Cs4ZnGe3Cl12 in No. 160 | r2SCAN+rVV10 (remark: without LO-TO splitting) | highest-frequency Γ mode without LO–TO splitting: 308 1/cm
β-bismuth orthoarsenate | r2SCAN (remark: without LO-TO splitting) | highest-frequency Γ mode without LO–TO splitting: 808 1/cm
vanadium dioxide fluoride (VO2F) in No. 9 | r2SCAN (remark: without LO-TO splitting) | highest-frequency Γ mode without LO–TO splitting: 1045 1/cm
AgInSn2S4 in No. 12 | r2SCAN+rVV10 (remark: without LO-TO splitting) | highest-frequency Γ mode without LO–TO splitting: 289 1/cm
Sm3AgSnS7 in No. 173 | r2SCAN (remark: without LO-TO splitting) | highest-frequency Γ mode without LO–TO splitting: 390 1/cm
boron nitride (BN) in No. 225 | r2SCAN (remark: without LO-TO splitting) | highest-frequency Γ mode without LO–TO splitting: -736 1/cm [lab value: BN (hexagonal, P63/mmc): highest zone-centre phonon 1370 cm⁻¹ (Lorentz oscillator parameters from literature infrared data)]
RbNaSnF6 in No. 60 | r2SCAN+rVV10 (remark: without LO-TO splitting) | highest-frequency Γ mode without LO–TO splitting: 601 1/cm
LiTl2YCl6 in No. 225 | r2SCAN (remark: without LO-TO splitting) | highest-frequency Γ mode without LO–TO splitting: 302 1/cm
RbB5C in No. 99 | r2SCAN (remark: without LO-TO splitting) | highest-frequency Γ mode without LO–TO splitting: 1192 1/cm
La2MoO6 in I41/acd | r2SCAN (remark: without LO-TO splitting) | highest-frequency Γ mode without LO–TO splitting: 916 1/cm
lutetium oxide fluoride (LuOF) in No. 166 | r2SCAN+rVV10 (remark: without LO-TO splitting) | highest-frequency Γ mode without LO–TO splitting: 538 1/cm
Ba3I5Cl in No. 38 | r2SCAN+rVV10 (remark: without LO-TO splitting) | highest-frequency Γ mode without LO–TO splitting: 161 1/cm
NaGe2N3 in No. 36 | r2SCAN (remark: without LO-TO splitting) | highest-frequency Γ mode without LO–TO splitting: 922 1/cm
Cs2NaBiBr6 in No. 87 | r2SCAN+rVV10 (remark: without LO-TO splitting) | highest-frequency Γ mode without LO–TO splitting: 176 1/cm
Sc3Al2C2O2N in R-3m | r2SCAN (remark: without LO-TO splitting) | highest-frequency Γ mode without LO–TO splitting: 760 1/cm
BiSb3O6 in No. 2 | r2SCAN+rVV10 (remark: without LO-TO splitting) | highest-frequency Γ mode without LO–TO splitting: 681 1/cm